Calculated properties

crystal & space group & theory & calculated VBM–CBM gap [eV] & experimental value \\
\hline
SrTaO$_2$N & Ima2 & HSE06 & 1.85 & SrTaO2N (tetragonal perovskite, I4/mcm): band gap = 2.1 eV (powder, diffuse reflectance) \\
C16H28N2O10PtS4 & P-1 & HSE06 & 2.13 & - \\
Rb$_4$P$_{21}$I & Cmcm & HSE06 & 1.90 & - \\
Zn$_2$InO$_2$(PO$_4$) & C2/c & HSE06 & 4.07 & - \\
Mg2Ag4ZnGa2 & C2/m & r2SCAN & 0.00 & - \\
CsBaPdO$_3$ & C2/m & HSE06 & 0.96 & - \\
BaPdScS$_3$ & Cmcm & HSE06 & 0.00 & - \\
Ce$_9$Ni$_{26}$P$_{12}$ & P$\bar{6}$m2 & HSE06 & 0.00 & - \\
CsBa$_2$Al$_2$F$_{11}$ & I4/mmm & HSE06 & 9.47 & - \\
Pt$_3$Sn & P6$_3$/mmc & r2SCAN & 0.00 & - \\
MnH2C6O4S & C2/c & HSE06 & 3.84 & - \\
Na$_2$B$_2$O$_4$(OH)$_4$·6H$_2$O & P$\bar{1}$ & GW (G0W0 from r²SCAN) & 8.52 & - \\